DFT results

Within MACE-MPA-0 (machine-learned potential), Ga-I (-1.6% axial strain in the [010] direction) is found to have a lowest optical phonon at the zone centre (negative if imaginary) of 59.24 cm⁻¹.

Within PBE0, As$_2$FePdSe$_2$ (P2$_1$) is found to have a theoretical band gap of 1.6 eV.

AsPTa$_2$ (Imm2) (+2.25% axial strain in the [100] direction) was studied in DFT (PBE), where its longest distance from As to its first shell of neighbours equals 2.624 Å and its mean transverse strain equals -0.688 %.

Ru$_2$TaTi (P4/mmm) was studied in DFT (PBEsol), where its elastic constant C13 equals 219.6 GPa, its elastic constant C33 equals 320.6 GPa, its elastic constant C44 equals 94.83 GPa, its Poisson's ratio (Hill average) equals 0.347, its longitudinal speed of sound in a polycrystal equals 5.494 km/s and its transverse speed of sound in a polycrystal equals 2.658 km/s.

NZr (F$\bar{4}$3m) was studied in DFT (PBE), where its density of states at the Fermi level equals 0.338 states/eV per atom and its mean Fermi velocity equals 6.821 10⁵ m/s.

Within DFT (r2SCAN), O$_6$PbSnSr$_2$ (P4/mmm) is found to have a formation energy of -2.1 eV/atom.

Within revPBE, Ge$_2$S$_5$Sc$_2$ (P$\bar{3}$m1) is found to have a mean electron effective mass of 0.39 m_e.

CdS (P63mc) (-0.5% biaxial strain in the (10-10) plane) was studied in DFT-LDA, where its volume equals 24 Å³/atom. In experiments on unstrained CdS (F-43m), the volume is 24.81 Å³/atom (diffraction).

A sheet of CuAlI4 (+1% biaxial strain in its plane) was studied in HSE03, where its theoretical smallest direct gap equals 1.787 eV.

Within DFT (PBEsol), CGePb$_2$ (P$\bar{4}$m2) is found to have an elastic Debye temperature of 144.2 K.

Fe$_7$W (Im$\bar{3}$m) was studied in EAM (force field), where its bulk modulus equals 205 GPa.

GaIn$_3$Se$_2$Te$_2$ (F222) (-1% axial strain in the [001] direction) was studied in DFT (r2SCAN), where its lattice constant a equals 7.036 Å, its lattice constant b equals 11.62 Å, its lattice constant c equals 11.67 Å, its density equals 5.761 g/cm³, its mean distance to the nearest neighbour equals 2.890 Å and its shortest distance from In to its first shell of neighbours equals 2.630 Å.

HfRu$_3$ (Pm$\bar{3}$m) was studied in DFT-LDA, where its theoretical band gap equals 0.0 eV.

Within rev-vdW-DF2, AlB$_2$N$_3$ (C2/m) (remark: doubtful) is found to have a hole mass (harmonic mean over directions) of 1.132 m_e.

Within PBE+D3(BJ), NbS$_8$Ta$_3$ (Pmm2) ((010) in-plane biaxial strain of -0.5%) is found to have a theoretical band gap of 0.0 eV.

Within DFT (PBE), C$_2$Mg$_2$O$_3$Te$_3$ (C2) is found to have a hole mass (harmonic mean over directions) of 0.345 m_e.

Within SevenNet-0 (machine-learned potential), KNaTa2O6 (P4/mmm) is found to have a bulk modulus of 189 GPa.

Within r2SCAN+rVV10, Cl$_4$CuK$_2$ (P4/mmm) (fixed K$_2$PdCl$_4$ cell) is found to have a net magnetic moment of 0.1 μB/atom.

Within DFT (r2SCAN), ZnCdGeSiO6 (R3) (+3% uniaxial strain along [0001], other dimensions held) (remark: doubtful) is found to have a hole mass (harmonic mean over directions) of 2.414 m_e.

Within DFT (r2SCAN), GeSiC2 (R3m) (remark: without LO-TO splitting) is found to have a highest zone-center phonon frequency of 902 cm-1.

GeSiTi (Fdd2) (+1.5% axial strain in the [010] direction) was studied in MACE-MPA-0 (machine-learned potential), where its energy relative to the unstrained cell equals 2.973 meV/atom and its uniaxial stress, positive in tension equals 4.186 GPa.

MoSn2S6 (C2/m) was studied in optB88-vdW, where its density of states within about 0.2 eV of the Fermi level equals 0.460 states/eV per atom, its spin polarisation near the Fermi level equals 39.27 % and its largest spin moment on one atom equals 0.500 μB.

Within DFT (PBEsol), AgAuSn6Bi2 (C2) is found to have a volume of 26 Å³/atom.

CdO$_4$SnZn (Imma) ((010) in-plane biaxial strain of -0.8%) was studied in PET-MAD-S 1.6 (machine-learned potential), where its energy relative to the unstrained cell equals 1.187 meV/atom and its mean in-plane stress, positive in tension equals -1.873 GPa.